Computed values

When tetragonal thallium lanthanum molybdenum oxide TlLaMoO<sub>5</sub> (P4/nmm, No. 129) (under an applied pressure of 3 GPa) is calculated with HSE06@PBE, the calculated band gap is 4.28 eV.

We ran PBE+D3(BJ) on tetragonal niobium pentafluoride (I4/m, No. 87) and found that its calculated smallest direct gap is 4.527 eV.

We ran PBE on ε-tantalum nitride (P-62m, No. 189) and found that its density of states within about 0.2 eV of the Fermi level is 0.091 states/eV per atom.

When Ge6S3SeTe2 (C2/m) is calculated with rev-vdW-DF2, the volume is 23.4 Å³ per atom.

When hexagonal Y<sub>4</sub>P<sub>2</sub>Se<sub>3</sub> (P-6m2, No. 187) is calculated with LDA, the formation energy is -1.41 eV per atom.

When Sr3CdF8 (Pm-3m) is calculated with PBE, the hole mass (harmonic mean over directions) is 3.872 m_e, the shear modulus (Hill average) is 27.05 GPa, the Young's modulus (Hill average) is 72.08 GPa, the elastic constant C11 is 125.1 GPa and the elastic constant C12 is 44.74 GPa.

We ran EAM (force field) on tetragonal W<sub>2</sub>PtAl<sub>5</sub> intermetallic (P4/mmm, No. 123) and found that its bulk modulus is 123 GPa.

When tetragonal platinum dialuminide (I4/mmm, No. 139) (biaxially strained by -2% in the (001) plane) is calculated with PBE, the strain normal to the (001) plane is 1.122 %.

We ran PBE on hexagonal Sc<sub>9</sub>V<sub>4</sub>Fe intermetallic (P6<sub>3</sub>/mmc, No. 194) and found that its volume is 20.2 Å³ per atom.

When monoclinic ordered Al<sub>0.5</sub>Ga<sub>0.5</sub>As (Cm, No. 8) is calculated with PBEsol, the formation energy is -0.36 eV per atom.

When NiCu3 (R-3m) (+2% biaxial strain in the (0001) plane) is calculated with LDA, the density of states within about 0.2 eV of the Fermi level is 0.501 states/eV per atom, the mean Fermi velocity is 5.551 10⁵ m/s, the energy relative to the unstrained cell is 9.807 meV/atom and the mean in-plane stress, positive in tension is 7.203 GPa.

When monoclinic Cu<sub>2</sub>Mn<sub>2</sub>AsSb (P2<sub>1</sub>/m, No. 11) ([100] axis strained uniaxially by -1.5%) is calculated with SevenNet-0 (machine-learned potential), the energy relative to the unstrained cell is 0.509 meV/atom and the uniaxial stress, positive in tension is -0.671 GPa.

We ran MACE-MPA-0 (machine-learned potential) on CdZnPbGeO6 (R3) and found that its lowest optical phonon at the zone centre (negative if imaginary) is 92.71 cm⁻¹.

We ran r2SCAN on β-NiMn (under an applied pressure of 1.5 GPa) and found that its magnetic moment is 2.37 μB per atom.

We ran LDA on rhombohedral InAlPAs (R3m, No. 160) (biaxially strained by -0.5% in the (0001) plane) and found that its volume is 23.4 Å³ per atom.

We ran PBE on tetragonal Ag<sub>6</sub>ZnIn intermetallic (P4/mmm, No. 123) ([100] axis strained uniaxially by -1.6%) and found that its volume is 18.0 Å³ per atom.

When trigonal NbMoCN (P3m1, No. 156) is calculated with PBE, the density of states within about 0.2 eV of the Fermi level is 0.314 states/eV per atom.

When GeSiO4 (Cmmm) (+4.5% shear strain between [010] and [100]) is calculated with PBE, the lowest optical phonon at the zone centre (negative if imaginary) is 195.6 cm⁻¹ and the mean electronic relative permittivity is 3.954.

When orthorhombic FeGeSi (Ima2, No. 46) (shear strain of +5.4% between the [001] and [100] directions) is calculated with PBEsol, the magnetic moment is 0.37 μB per atom.

When monoclinic Fe<sub>3</sub>CoPdNi intermetallic (Cm, No. 8) is calculated with PBEsol, the volume is 11.6 Å³ per atom.

We ran LDA on Hf3TiN4 (Cmmm) and found that its calculated band gap is 0.00 eV.

We ran PBEsol on monoclinic TaNb<sub>3</sub>As<sub>2</sub>Sb<sub>2</sub> (Cm, No. 8) and found that its density is 9.380 g/cm³, its mean distance to the nearest neighbour is 2.648 Å, its lattice constant a is 12.45 Å, its lattice constant b is 3.590 Å, its lattice constant c is 7.047 Å and its β of the conventional cell is 106.4 °.

When tetragonal PtHg<sub>2</sub> intermetallic (P4/mmm, No. 123) ([110] axis strained uniaxially by +1.5%) is calculated with PBEsol, the volume is 22.0 Å³ per atom. Experimentally, unstrained PtHg2 (P4/mmm) has a volume of 21.33 Å³/atom (diffraction).

We ran r2SCAN+rVV10 on monoclinic ordered Sn<sub>0.125</sub>Ge<sub>0.875</sub>Se (Cm, No. 8) (biaxially strained by +2.4% in the (001) plane, cell otherwise fixed) and found that its mean distance to the nearest neighbour is 2.565 Å, its shortest distance from Se to its first shell of neighbours is 2.540 Å and its longest distance from Se to its first shell of neighbours is 2.776 Å.

We ran PET-MAD-S 1.6 (machine-learned potential) on monoclinic molybdenum diarsenide (C2/m, No. 12) (shear strain of +1.8% between the [001] and [010] directions) and found that its energy relative to the unstrained cell is 1.491 meV/atom and its shear stress is 1.495 GPa.

When hexagonal scandium nitride (P6<sub>3</sub>/mmc, No. 194) (under an applied pressure of 10 GPa) is calculated with PBEsol, the calculated band gap is 0.26 eV. Experiment gives ScN (Fm-3m) at ambient pressure a band gap of 0.9 eV.

We ran PW91 on trigonal strontium aluminum silicide SrAl<sub>2</sub>Si<sub>2</sub> (P-3m1, No. 164) ([0001] axis strained uniaxially by +2%) and found that its density of states within about 0.2 eV of the Fermi level is 0.121 states/eV per atom.

We ran TASK on antifluorite potassium selenide and found that its calculated smallest direct gap is 4.840 eV.

When 1T-hafnium disulfide ([1-100] axis strained uniaxially by -2%) is calculated with MACE-MPA-0+D3(BJ) (machine-learned potential), the volume is 21.3 Å³ per atom.

When monoclinic palladium nickel silicide PdNi<sub>3</sub>Si<sub>4</sub> (Pm, No. 6) ([001] axis strained uniaxially by +2%) is calculated with PBEsol, the lattice constant a is 5.246 Å, the lattice constant b is 3.318 Å, the lattice constant c is 5.784 Å, the density is 6.513 g/cm³, the mean distance to the nearest neighbour is 2.303 Å and the shortest distance from Si to its first shell of neighbours is 2.239 Å.

We ran PBEsol on orthorhombic ordered Sn<sub>0.75</sub>Ge<sub>0.25</sub>O<sub>2</sub> (Pmmm, No. 47) (biaxially strained by -1.5% in the (001) plane) and found that its calculated smallest direct gap is 1.041 eV.

We ran PET-MAD-S 1.6 (machine-learned potential) on trigonal MoSi<sub>2</sub>C<sub>3</sub> (P3m1, No. 156) (remark: without LO-TO splitting) and found that its highest zone-center phonon is 804 cm⁻¹.